Calculated properties

Crystal & Symmetry & System & Theory & Remark & Result & expt. \\
\hline
Mn2Fr2BrCl5 & Amm2 & +2.4% uniaxial deformation along [100] & HSE06 hybrid DFT & not the ground state & net magnetization 1.00 μ_B/atom & - \\
MoW5Ru2C2N2 & C2 & - & r2SCAN meta-GGA & - & atomic volume 12.1 A^3/atom & - \\
zinc-blende ZnTe & - & - & TPSS & - & atomic volume 28.6 A^3/atom & volume = 28.08 Å³/atom (diffraction) \\
ordered CdS0.5Se0.5 & I41/amd & under biaxial strain of -0.75% in the (001) plane & HISS & - & atomic volume 21.2 A^3/atom & - \\
MgAg2GeSe2Te2 & C2 & - & r2SCAN meta-GGA & - & calculated band gap Eg 0.49 eV & - \\
Al3Ru & P-3m1 & - & M06-SX & doubtful & average vF 8.349 10⁵ m/s & - \\
MnP-type PtGe & Pnma & - & HSE12s+SOC & - & calculated band gap Eg 0.00 eV & band gap = 0 eV (a metal, no gap) \\
BiO2 & C2/c & -1.6% uniaxial deformation along [100] & PET-OMat-S (machine-learned potential) & without LO-TO splitting & ω_max(Γ) 636 1/cm & - \\